When monoclinic Ba3CaP2Br2 (Cm) is calculated with evGW0, the theoretical energy gap is 2.63 eV.
When simple cubic Bi (non-spin-polarized) is calculated with r2SCAN+rVV10, the V/N is 33.8 Å^3/atom. Measurements on Bi (R-3m) find a volume of 35.38 Å³/atom (diffraction).
We ran PBEsol, fully quasi-harmonic on tetragonal PrThB4C4 (P4/m) and found that its mean linear thermal expansion coefficient at room temperature (full QHA, PBEsol) is 5.1 ppm/K.
We ran HSE on hexagonal Rb3Bi and found that its theoretical smallest valence-to-conduction band separation at the same k-point is 0.39 eV.
We ran PBEsol, quasi-harmonic to first order on RbDyO2 (R-3m) and found that its c-axis coefficient of thermal expansion αc at room temperature calculated with PBEsol is 17.7 ppm/K.
When tetragonal Nb5Te4 (I4/m) is calculated with r²SCAN, the width of the photon-energy range with indefinite permittivity is 0.00 eV, the chroma is 5, the CIELAB lightness is 75, the a* (CIE 1976 L*a*b*) is 0.00, the b* (yellowness/blueness) is 5 and the plasma energy (minimum over polarisation directions) is 2.55 eV.
When orthorhombic Sr2Tl2N (Pmmn) is calculated with r²SCAN, the width of the photon-energy range with indefinite permittivity is 0.63 eV, the chroma is 5, the CIELAB lightness is 80, the a* (CIE 1976 L*a*b*) is -3, the b* (yellowness/blueness) is 4 and the plasma energy (minimum over polarisation directions) is 0.50 eV.
We ran r²SCAN on alpha-ZnP2 (P43212) and found that its static k value is 9.9. In the lab, ZnP2 (P21/c) shows a static permittivity of 9.3 (along c).
We ran r2SCAN, of the electrons alone, at long wavelengths on monoclinic MgPd(SO4)2 (P21/c) and found that its index of refraction (n) is 1.810 and its birefringence Δn is 0.329.
When monoclinic H2B2P2O7 (C2) is calculated with r²SCAN, the V/N is 10.7 Å^3/atom.
We ran r²SCAN on tetragonal CsRu2As2 (I4/mmm) and found that its flat-surface solar absorptance is 61 %, its LSPR quality factor −ε′/ε″ (λ = 633 nm) is 0.00, its reflectance at 633 nm is 38 %, its visible light transmission (VLT) at 10 nm film thickness is 31 %, its polarised reflectance contrast ΔR at 633 nm is 0 points and its ⟨ε2^inter⟩ (λ = 800–2500 nm) is 7.4.
When zinc blende ZnTe is calculated with at 0 K, r2SCAN, the maximum clamped Pockels coefficient r^S is 4.45 pm/V, the maximum clamped electro-optic figure of merit n³r is 98.0 pm/V and the maximum ratio of clamped n³r to the dielectric constant in the field direction is 9.32 pm/V.
We ran r2SCAN, for the best-conducting or the mean polarisation on CaYPd4Au2 (I4/mmm) (wavelength: 633, thickness: 10) and found that its lowest plasmon excitation energy (polarization-averaged or polarized along the best-conducting direction) is 8.75 eV.
When orthorhombic CaPbI4 (Pmma) is calculated with r²SCAN, the electron band mass is 0.30 mₑ.
When α-Zr2N2S is calculated with r²SCAN, the formation energy per atom is -1.97 eV per atom.
When CaIn4P4 (P-3m1) is calculated with r²SCAN, the shear modulus is 36 GPa and the elastic modulus is 90 GPa.